First-principles data

- Hf3NbNi2 (Fd-3m): r2SCAN volume 17.3 Å³/atom
- YN (P63/mmc): HSE06 volume 14.8 Å³/atom [measured: YN (Fm-3m): volume 14.50 Å³/atom (diffraction)]
- Ag2Pb2Te2Se (R-3m): r2SCAN+rVV10 volume 28.2 Å³/atom
- CoSbSe (Pbca): r2SCAN volume 18.3 Å³/atom
- GeO16Ti7 (Pmmm): HSE06 volume 10.2 Å³/atom
- Al2Ge2O7 (C2/c): HSE06 volume 11.5 Å³/atom [measured: volume 11.39 Å³/atom (diffraction)]
- KGeTaO5 (Pna21): r2SCAN volume 15.5 Å³/atom [measured: volume 15.31 Å³/atom (diffraction)]
- O9Se2V2 (P21/c): r2SCAN volume 13.4 Å³/atom [measured: volume 13.23 Å³/atom (293 K, diffraction)]
- BaCr2O7Si2 (Pnma): r2SCAN+U volume 13.6 Å³/atom
- testibiopalladite (PdSbTe): r2SCAN+rVV10 volume 23.7 Å³/atom [measured: volume 23.27 Å³/atom (diffraction)]
- GeNb2Te4 (P21/c): r2SCAN+rVV10 volume 26.4 Å³/atom
- TlSbTe2 (P21/c): r2SCAN+rVV10 volume 34.0 Å³/atom [measured: TlSbTe2 (R-3m): volume 32.93 Å³/atom (diffraction)]
- Ru4Si3Zn (P4/nbm): r2SCAN volume 12.6 Å³/atom
- In3Li2NaS3Se3 (I212121): r2SCAN+rVV10 volume 25.5 Å³/atom
- InIrSr4 (C2/c): r2SCAN volume 35.2 Å³/atom
- Ga2GeMgSb4 (I-4): r2SCAN volume 30.2 Å³/atom